Computed values

Measurements on AlCaLiF6 (P-31c) find an optical gap of 11.07 eV (VUV absorption edge at 112 nm). colquiriite AlCaLiF6 was studied in B3LYP, where its computed electronic band gap equals 10.1 eV.

Measurements on unstrained ZnSe (F-43m) find a band gap of 2.8 eV (bulk). Within PBEsol, zinc-blende ZnSe ((001)-plane biaxial strain: +2%) is found to have a computed electronic band gap of 1.1 eV.

Within HSE06@PBE, orthorhombic Zn3SSe2 (space group Imm2) is found to have a computed electronic band gap of 2.4 eV.

When CaTiO3 (orthorhombic, Pnma) is measured, the band gap is 3.6 eV. Within HSE06, tetragonal calcium titanium oxide CaTiO3 (space group P4mm) is found to have a computed electronic band gap of 3.9 eV.

Within WC, SrMn4O8 (space group R-3m) is found to have a computed electronic band gap of 0.0 eV.

Sn2AsBr (space group Amm2) (at 1.5 GPa) was studied in LDA, where its computed electronic band gap equals 0.0 eV.

Measurements on PbS0.5Se0.5 (alloy, Fm-3m) find a band gap of 0.33 eV (300 K). Within HSE06@PBE, monoclinic Pb2SSe (space group C2/m) (remark: doubtful: the step to a band edge, which was taken from another method's bands, may not hold here) is found to have a computed electronic band gap of 0.6 eV.

monoclinic Sn2Si3Ge5 (space group C2) was studied in HSE06, where its computed electronic band gap equals 1.0 eV.

In experiments on HfO2 (phase not stated), the band gap is 5.6 eV (approximate, gate dielectric). HfO2 (space group P42/nmc) was studied in GW (G₀W₀@PBE), where its computed electronic band gap equals 6.2 eV.

Within r²SCAN, OsFeSb3As (space group Pm) (-3% uniaxial strain along [010]) (remark: doubtful: so small a gap may close between the k-points) is found to have a computed electronic band gap of 0.0 eV.

monoclinic molybdenum rhenium telluride MoReTe4 (space group C2/m) (-2.4% [010] uniaxial strain) was studied in optB88-vdW, where its computed electronic band gap equals 0.0 eV.

Within HSE06@PBE, trigonal Al2PSb (space group P3m1) (-1.5% [11-20] uniaxial strain) is found to have a computed electronic band gap of 0.9 eV.